Simulation summary

1. SnAg2BaS2Se2 (C2, #5): PET-OMAD-S (machine-learned potential) volume 25.7 Å³ per atom
2. BAl3AsSb3 (R3m, #160): r²SCAN volume 25.0 Å³ per atom
3. Al3SbAs2 (I-4m2, #119): r²SCAN+D3(BJ) volume 24.6 Å³ per atom
4. ZnRhIrTa (I-4m2, #119), -0.75% uniaxial strain along [001]: LAK volume 15.2 Å³ per atom
5. Sc2Te (P-3m1, #164): MS-PBEl volume 26.8 Å³ per atom
6. ordered Cd0.2Hg0.6Zn0.2Se (R3m, #160): PET-OMat-S (machine-learned potential) volume 29.2 Å³ per atom
7. MgRb2O2 (Ibam, #72): SevenNet-0 (machine-learned potential) volume 19.9 Å³ per atom
8. ordered Hf0.5Zr0.5VGe (P4mm, #99): HSE12 volume 16.5 Å³ per atom
9. CsRb2KH4 (P4/mmm), -1.5% biaxial strain in the (001) plane: HSE06 volume 27.3 Å³ per atom
10. α-WP2, +3% uniaxial strain along [100]: SG4 volume 14.6 Å³ per atom [experiment: unstrained WP2 (C2/m): volume = 14.60 Å³/atom (diffraction)]
11. In4Cr (Im-3m, #229): HSE06 volume 23.4 Å³ per atom
12. Rh2FeTa3 (P4/mmm, #123): PBEsol volume 14.8 Å³ per atom
13. ordered AlP0.2As0.8 (I-4m2, #119): PBEsol+D3(BJ) volume 21.8 Å³ per atom
14. ordered In0.5Ga0.5Se0.75Te0.25 (Cm, #8), -1% biaxial strain in the (100) plane: rVV10 volume 29.3 Å³ per atom
15. ScI3 (R-3, #148), -1.5% biaxial strain in the (0001) plane: rVV10 volume 37.0 Å³ per atom
16. Na2HgS2 (I4/mmm): BEEF-vdW volume 26.9 Å³ per atom
17. Zn2PdHf (F-43m, #216): TM volume 15.5 Å³ per atom
18. AuIn3Sb4 (I-42m, #121): r²SCAN volume 33.7 Å³ per atom
19. ZnAlInTiO6 (R3): LDA+U volume 10.2 Å³ per atom
20. Si3GeSn2 (P3m1): r²SCAN volume 25.2 Å³ per atom
21. Al6P5As (C222, #21), at 3 GPa: r²SCAN volume 20.2 Å³ per atom
22. ordered RuGe0.25Si0.75 (R3, #146), at 2 GPa: optB86b-vdW volume 13.4 Å³ per atom
23. perovskite AlTi3C, +2.25% uniaxial strain along [110]: r²SCAN volume 14.6 Å³ per atom
24. LaPd2Si (R-3m): HSE06 volume 20.1 Å³ per atom